Compound & Symmetry & System & experimental value & Theory & Remark & Result \\
\hline
In2Al5P3As4 & R3m & - & - & r2SCAN & - & calculated smallest direct gap 1.516 eV \\
C₁₁H₇N & No. 4 & under biaxial strain of +0.75% in the (001) plane & unstrained C11H7N (P21): volume 10.20 Å³/atom (100 K, diffraction) & r2SCAN+D4 & - & volume 10 Å³ per atom \\
LTO lanthanum cuprate & - & - & volume 13.63 Å³/atom (diffraction) & PBEsol & - & volume 13 Å³ per atom \\
Li2Ga2SiS6 & Cc & - & - & MACE-MPA-0+D3(BJ) (machine-learned potential) & - & formation energy -1.0 eV per atom \\
GdCdAsO & P4/nmm & -0.8% biaxial strain in the (001) plane & - & r2SCAN & - & largest spin moment on one atom 6.753 μB; energy relative to the unstrained cell 1.446 meV/atom; mean in-plane stress, positive in tension -1.418 GPa \\
BeZnSe₂ & No. 8 & - & - & r2SCAN & - & volume 20 Å³ per atom \\
V2OF5 & C2 & -3.6% biaxial strain in the (001) plane & - & PBEsol & doubtful: differences from other cells or methods may come from unequal k-meshes, smearings or other settings & largest spin moment on one atom 1.092 μB \\
D022 VPt3 & I4/mmm & -1% uniaxial strain along [001] & - & MEAM (force field) & - & energy relative to the unstrained cell 1.504 meV/atom; uniaxial stress, positive in tension -3.477 GPa \\